Calculated properties

MnFeNi2 (P4/mmm) | PBE | D(E) averaged from about 0.2 eV below to about 0.2 eV above EF 1.229 states/eV per atom | mean Fermi velocity ⟨vF⟩ 2.655 10⁵ m/s | max. atomic spin moment ms 2.761 Bohr magnetons
MgLi2 (#227), ε_biax = -1% in the (001) plane | r2SCAN (remark: without LO-TO splitting) | maximum zone-center phonon frequency (no LO-TO splitting) 507 1/cm
GeBi4Te7 (#164), ε_biax = +2% in the (0001) plane | rev-vdW-DF2 | εzz (z normal to the (0001) plane) -2.186 %
HfSTe (#156), +1% [11-20] uniaxial strain | r2SCAN | D(E) averaged from about 0.2 eV below to about 0.2 eV above EF 0.135 states/eV per atom
Ca2ZrSnO6 (Fm-3m) | PBEsol | formation energy from the elements -2.7 eV atom⁻¹
Ta2NbCN2 (#8), Cm ordering, 44% unlike pairs | PET-OMat-S (machine-learned potential) | formation energy from the elements -0.9 eV atom⁻¹
tetragonal strontium magnesium tungstate, +0.8% [001] uniaxial strain | PET-OMat-S (machine-learned potential) | volume per atom 13 Å3/atom
MnFe2Ni3 (#47), ε_biax = +0.75% in the (100) plane | PBEsol | theoretical Eg 0.0 eV
Mg2Zn3S4Se (#160), +1.5% [11-20] uniaxial strain | PBE | electron effective mass 0.18 mₑ
Au2ZnSnSe4 (#39) | LDA (remark: doubtful: it includes the strain energy of another functional's geometry) | energy relative to the I-4 ordering 47.64 meV/atom
GdLuO3 (#156) | HSEsol | net magnetic moment μ 1.4 μ_B/atom
TiNi15Al4 (#123), ε_biax = +0.75% in the (110) plane | PBEsol | εzz (z normal to the (110) plane) -0.526 %
SnHfGe2 (P-4m2) | LAK (remark: doubtful) | D(E) averaged from about 0.2 eV below to about 0.2 eV above EF 0.050 states/eV per atom
RuNbN (#156) | PBEsol | density ρ 9.210 g/cm3 | average nearest-neighbour interatomic distance 2.091 Å | lattice parameter a 3.176 Å | unit-cell parameter c 4.293 Å | average distance from the Ru site to its 3 nearest neighbors 2.123 Å
InGaSe2 (#186), ε_biax = -1% in the (0001) plane | PBE+D3(BJ) (remark: without LO-TO splitting) | maximum zone-center phonon frequency (no LO-TO splitting) 274 1/cm
In3GaO6 (R3), +3% biaxial strain in the (0001) plane | PBE | volume per atom 13 Å3/atom
wurtzite GaN (P63mc) | HSE06 | theoretical Eg 3.4 eV [experiment: band gap = 3.5 eV (wurtzite, 300 K)]
MgZnO2 (P3m1), at 6 GPa | PBEsol | volume per atom 11 Å3/atom
lithia (#225), ε_biax = +2.4% in the (110) plane | PET-MAD-S 1.6 (machine-learned potential) | volume per atom 8 Å3/atom [experiment: unstrained Li2O (Fm-3m): volume = 8.18 Å³/atom (diffraction)]
CaZn2Ga2 (#129) | SevenNet-l3i5 (machine-learned potential) (remark: without LO-TO splitting) | maximum zone-center phonon frequency (no LO-TO splitting) 229 1/cm
Au3CuSn4 (#51) | PBEsol | formation energy from the elements -0.2 eV atom⁻¹
CsCl-type IrGa (Pm-3m), on the lattice of IrAl | PBE | average nearest-neighbour interatomic distance 2.612 Å | average distance from the Ga site to its 8 nearest neighbors 2.612 Å
In4GaPAs4 (#107) | r2SCAN (remark: doubtful: it includes the strain energy of another functional's geometry) | formation energy from the elements -0.1 eV atom⁻¹
InB2N3 (#155) | r²SCAN+D3(BJ) | volume per atom 14 Å3/atom